DFT results

| Formula | Space group | System | lab value | Functional | Remark | Result |
|---|---|---|---|---|---|---|
| orthorhombic InZr<sub>5</sub> | #65 | (010) face, 20.4 Å thick layer | - | DFT-r2SCAN | - | workfunction 3.86 eV |
| monoclinic Al<sub>5</sub>Ag<sub>3</sub> | #10 | neutral antisite Al on the Ag sublattice (next to 5 Ag and 7 Al), Ag-rich case, periodic cell with 32 atoms | - | PET-OMAD-S (machine-learned potential) | - | ΔE<sub>f</sub> 0.52 eV |
| orthorhombic PBr<sub>5</sub> | #57 | (001) face, 8.4 Å thick layer | - | DFT-PBEsol | - | ionization potential (IP) 6.14 eV |
| trigonal PbSi<sub>2</sub>C<sub>3</sub> | #156 | neutral C vacancy (site 4 of 6), calculated in a cell of 36 atoms | - | PBEsol+D3(BJ) | - | calculated E<sub>LUMO</sub> − E<sub>HOMO</sub> 0.000 eV |
| tetragonal ZrYAs | #129 | (100) face, 10.2 Å thick layer | - | DFT-r2SCAN | - | electronic DOS in a window of about ±0.2 eV centered on the Fermi energy 0.962 states/eV per atom |
| Ta4Nb3VW4Mo4 | Amm2 | - | - | PET-MAD-S 1.6 (machine-learned potential) | - | volume per atom 16.6 Å³/atom |
| LaIr4Ge6 | - | (001) film, about 9 Å thick (on the ordered crystal's own axes) | - | DFT-PBEsol | - | workfunction 4.71 eV |
| orthorhombic NiScSi<sub>3</sub> | #65 | - | - | DFT-r2SCAN | - | electronic DOS in a window of about ±0.2 eV centered on the Fermi energy 0.247 states/eV per atom |
| trigonal In<sub>3</sub>AgY<sub>3</sub>Ge<sub>2</sub> | #157 | neutral In vacancy, 27-atom supercell, referenced to the pure elements | - | DFT-PBEsol | - | ΔE<sub>f</sub> 0.96 eV |
| tetragonal GaNiFeNb | #119 | neutral Ni vacancy, 32-atom supercell, referenced to the pure elements | - | DFT-r2SCAN | - | ΔE<sub>f</sub> 1.10 eV |
| orthorhombic Cd<sub>2</sub>Ba | #74 | Rb atom occupying a Ba lattice site, 1 of 8 replaced | - | r2SCAN+SOC | doubtful: it includes the strain energy of another functional's geometry | substitution energy 1.06 eV |
| orthorhombic Pd<sub>5</sub>Rh | #65 | (100) face, 7.7 Å thick layer | - | PET-OMat-S (machine-learned potential) | - | surface energy 1.60 J/m² |
| Hf4ZnC2Sb | P-6m2 | Nb substituting for Hf (site 1 of 2), 1 in 16 | - | DFT-r2SCAN | - | electronic DOS in a window of about ±0.4 eV centered on the Fermi energy 0.442 states/eV per atom |
| Rb2CaSn2Se4 | C2/m | - | - | DFT-r2SCAN | - | length of lattice vector a 17.75 Å; b lattice parameter 4.201 Å; lattice parameter c 8.808 Å; density 4.376 g cm⁻³; average nearest-neighbor distance ⟨d<sub>NN</sub>⟩ 2.862 Å; conventional unit cell angle β 117.9 degrees |
| orthorhombic Mo<sub>2</sub>V<sub>3</sub>NbSi<sub>2</sub> | #25 | - | - | DFT-r2SCAN | - | enthalpy of formation -0.46 eV per atom |
| tetragonal Al<sub>2</sub>NiTa | #123 | (110) face, 8.0 Å thick layer | - | DFT-r2SCAN | - | average nearest-neighbor distance ⟨d<sub>NN</sub>⟩ 2.507 Å; separation of the film's two opposite outermost atomic planes 6.169 Å; smallest interatomic separation 2.387 Å |
| orthorhombic AlFeMgO<sub>4</sub> | #74 | Cl atom occupying an O lattice site (next to 2 Al, 1 Fe and 1 Mg), 1 of 16 replaced | - | PBEsol+U | doubtful: the moment doesn't fit the electron count, so bands are partly filled on this k-mesh | total magnetic moment per cell 0.594 μB; maximum atom-resolved spin moment 4.234 μB |
| orthorhombic Ag<sub>2</sub>O<sub>3</sub> | #43 | vanadium atom occupying an Ag lattice site, 1 of 12 replaced | - | DFT-PBEsol | - | substitution energy -6.96 eV |
| orthorhombic SbAs<sub>3</sub> | #43 | - | - | DFT (LDA) | - | calculated E<sub>g</sub> 0.00 eV |
| monoclinic W<sub>2</sub>S<sub>3</sub>Te | #10 | ultrathin sheet, 1-layer | - | TASK | - | conduction-band effective mass 0.42 m_0 |
| Co2CuAl2 | I4/mmm | neutral Cu vacancy, 25-atom cell | - | DFT (LDA) | - | electronic DOS in a window of about ±0.4 eV centered on the Fermi energy 0.778 states/eV per atom; spin polarization around the Fermi energy -49.49 %; total magnetic moment per cell 11.53 μB; maximum atom-resolved spin moment 1.204 μB |
| MnFeAu4Zn2 | P4/mmm | - | - | DFT-PBEsol | - | density 14.11 g cm⁻³; average nearest-neighbor distance ⟨d<sub>NN</sub>⟩ 2.693 Å; Mn–neighbour distance averaged over the 8 closest atoms 2.714 Å; Fe–neighbour distance averaged over the 8 closest atoms 2.686 Å |
| spinel MnO<sub>2</sub> | - | - | MnO2 (P42/mnm): volume 9.21 Å³/atom (diffraction) | r2SCAN+rVV10 | not the ground state | volume per atom 10.7 Å³/atom |
| tetragonal Zn<sub>3</sub>IrSc<sub>4</sub> | #123 | Ta atom occupying a Sc lattice site, 1 of 16 replaced | - | DFT-HSE06 | - | electronic DOS in a window of about ±0.4 eV centered on the Fermi energy 0.435 states/eV per atom |
| cubic Co<sub>2</sub>Pu | #227 | Ru atom occupying a Co lattice site, 25% Ru-doped | - | DFT-PBEsol | doubtful | length of lattice vector a 7.049 Å; average bond length at the dopant site (6 nearest neighbors) 2.525 Å; atomic volume change ΔΩ/Ω<sub>0</sub> 5.576 % |
| BeS | P-3m1 | - | - | SOGGA11 | - | conduction-band effective mass 0.51 m_0 |
| CoRh2Se2S2 | Imma | - | - | DFT-r2SCAN | - | enthalpy of formation -0.46 eV per atom |
| L12 Pt3In | Pm-3m | (111) surface, 4.6 Å film | - | DFT-r2SCAN | - | average nearest-neighbor distance ⟨d<sub>NN</sub>⟩ 2.755 Å; separation of the film's two opposite outermost atomic planes 2.784 Å; smallest interatomic separation 2.721 Å |
| monoclinic RuTeSe | #10 | - | - | DFT-r2SCAN | - | volume per atom 21.0 Å³/atom |
| tetragonal NbTi | #139 | (110) face, 8.2 Å thick layer | - | r2SCAN+SOC | - | workfunction 3.45 eV |
| orthorhombic Ga<sub>5</sub>NAs<sub>4</sub> | #44 | (100) face, 3.8 Å thick layer | - | HISS | - | calculated lowest direct bandgap 2.933 eV |
| VP<sub>4</sub> | - | (001)-oriented film, around 8 angstroms thick, outermost phosphorus swapped out for arsenic | - | DFT (LDA) | - | electronic DOS in a window of about ±0.2 eV centered on the Fermi energy 0.504 states/eV per atom |